DFT results

[PBEsol] ScAuZnAl in F-43m: bulk modulus = 113 GPa
[PBEsol] SrZrAs2O8 in C2/m: mean electron effective mass = 0.90 m_e
[MS1] Sc2Te2Se in Cc, +3% shear strain between [010] and [001]: energy relative to the unstrained cell = 2.681 meV/atom, shear stress = 1.031 GPa
[r2SCAN] RuCoNiAl3 in P4mm, -2% biaxial strain in the (001) plane: energy relative to the unstrained cell = 10.90 meV/atom, mean in-plane stress, positive in tension = -7.433 GPa
[HSE06] CuF3 in R-3c, (10-10) plane strained biaxially by +2.4% (remark: doubtful): energy relative to the unstrained cell = -141.7 meV/atom, mean in-plane stress, positive in tension = -0.671 GPa
[PBEsol] RbKBi2F8 in C2/m: formation energy = -2.6 eV/atom
[r2SCAN] Ga7P3As3Sb in R3m, ε = +2.4% along [0001], all other strain components zero: lowest optical phonon at the zone centre (negative if imaginary) = 36.14 cm⁻¹
[PBEsol] Y2PtTe in R-3m: phonon-limited resistivity at 300 K = 55 μΩ cm
[PBEsol+DMFT] Hf6Nb2CrIn3 in Cmmm: largest lasting moment of a d shell in the paramagnet = 0.599 μB, largest instantaneous moment of a d shell = 2.035 μB, mass enhancement of the quasiparticles = 1.148
[r2SCAN] MgAl2Se4 in I-42m: mean electron effective mass = 0.22 m_e
[CAM-B3LYP] Mg7Se2Te5 in R3m, +5.4% shear strain between [11-20] and [0001] (remark: doubtful: the k-mesh, or the interpolation on it, may be too coarse): calculated smallest direct gap = 7.673 eV
[rVV10] VIn3O4Cl4 in Fmm2 (remark: doubtful: the gap is so narrow that the bands may be inverted): mean electron effective mass = 0.40 m_e
[AM05] Sc2PN in P4/mmm: volume = 15 Å³/atom
[PBEsol] Rb2KAu3Bi2 in R-3m, at 1 GPa (remark: doubtful): mean electronic relative permittivity = 12.73, long-wavelength refractive index (mean over directions) = 3.568
[r2SCAN] anti-CdI2-type Ti2O in P-3m1: formation energy = -2.0 eV/atom
[GLLB-SC] Sr2MgS3 in P-3m1: mean electron effective mass = 0.47 m_e
[PBEsol] Fr2WOCl5 in I4mm, (001) plane strained biaxially by +1% (remark: doubtful: the average over energy may be far from the value at the Fermi level itself, and can even change the other way): density of states within about 0.2 eV of the Fermi level = 0.499 states/eV per atom
[HSE06] CrVO4-type GaPO4: calculated smallest direct gap = 5.586 eV; vs expt.: GaPO4 (P3121): band gap = 7.1 eV
[HSE06+D3] LiO2Cl in Cmcm, at 3 GPa (remark: without LO-TO splitting): highest zone-center phonon frequency = 902 cm-1
[PBEsol] ZrIr2Cu in P4/mmm: formation energy = -0.5 eV/atom
[r2SCAN] SrLaSbS in R3m: hole mass (harmonic mean over directions) = 0.462 m_e
[PBEsol] rutile VO2 in P42/mnm, on the lattice of CrO2: net magnetic moment = 0.3 μB/atom
[PET-OMat-S (machine-learned potential)] TiSi2C3 in P3m1: shear modulus (Hill average) = 84.67 GPa, Young's modulus (Hill average) = 220.2 GPa, elastic constant C11 = 365.1 GPa, elastic constant C12 = 100.8 GPa, elastic constant C13 = 80.76 GPa, elastic constant C33 = 399.9 GPa
[evGW0@PBEsol] ZrO2 in P4_2/nmc, (100) plane strained biaxially by +2%: calculated band gap = 6.0 eV; vs expt.: unstrained ZrO2 (tetragonal, P42/nmc): band gap = 5.8 eV
[r2SCAN] Fe5Ni in P4/mmm, +1.5% uniaxial deformation along [001] (remark: not the ground state): mean transverse strain = -0.460 %
[LDA] In4P3Sb in Pmm2: formation energy = -0.2 eV/atom
[PBEsol] Zr2VN3 in Amm2 (remark: without LO-TO splitting): highest zone-center phonon frequency = 553 cm-1
[PET-OMat-S (machine-learned potential)] ZrPt in Pmma: volume = 18 Å³/atom; vs expt.: ZrPt (Pm-3m): volume = 18.13 Å³/atom (diffraction)
[LC-ωPBE] Li3LaSb2 in P-3m1, using the Li3LaBi2 cell parameters: lowest optical phonon at the zone centre (negative if imaginary) = 88.55 cm⁻¹
[HISS+SOC] Ta3In in P4/mmm, +2.4% biaxial strain in the (100) plane: density of states within about 0.2 eV of the Fermi level = 0.492 states/eV per atom, mean Fermi velocity = 3.977 10⁵ m/s, energy relative to the unstrained cell = 16.38 meV/atom, mean in-plane stress, positive in tension = 5.742 GPa
[PBE0] Li2BaSe2 in P-3m1, using the Li2BaS2 cell parameters: calculated smallest direct gap = 4.325 eV
[TASK] Ba3HfSnPbO9 in P3m1, using the Ba3HfTiSnO9 cell parameters: calculated band gap = 3.4 eV